First-principles data

Crystal; Symmetry; Case; Method; Remark; V/N [Å³ per atom]; lab value
PtSi2; Pnnm; -; DFT-r2SCAN; -; 16.0; -
CdPdYGe2; F222; -; DFT-PBEsol; -; 18.9; -
ordered Cd0.2Hg0.2Zn0.6S; R3m; -; Stillinger-Weber (force field); -; 21.7; -
ordered Nb4CuAl0.5In0.5; P422; -; DFT-HSE06; -; 17.1; -
V2Sr3O8; R-3m; -; DFT (LDA); -; 13.3; volume 14.10 Å³/atom (diffraction)
AlNi6Ta; P4/mmm; -; MACE-MPA-0 (machine-learned potential); -; 11.8; -
ordered In0.75Al0.25Sb; Pm; -; PET-OMat-S+D3(BJ) (machine-learned potential); -; 33.5; -
Rb3TeH; Pm-3m; -; DFT-HSE06; -; 35.7; -
Ir; Cmcm; -; HSEsol+SOC; -; 13.8; Ir (Fm-3m): volume 14.15 Å³/atom (diffraction)
Co4RhIr5; Amm2; -; DFT-HSE06; doubtful: the cell isn't fully relaxed; 13.5; -
InCu4La; F-43m; +1% equibiaxial strain in (001); DFT-HSE06; -; 17.2; -
Sn2Si3C4Ge; R3m; at 4.5 GPa; HSEsol; -; 13.8; -
Rh4ScMg; F-43m; -; TM; -; 16.0; -
HfCuGa; P-6m2; -; r2SCAN+rVV10+SOC; -; 15.9; -
SnAl2Se; I-42d; -; PET-OMAD-S (machine-learned potential); -; 26.6; -
Ti4CN; Cmmm; -; DFT-PBEsol; -; 12.4; -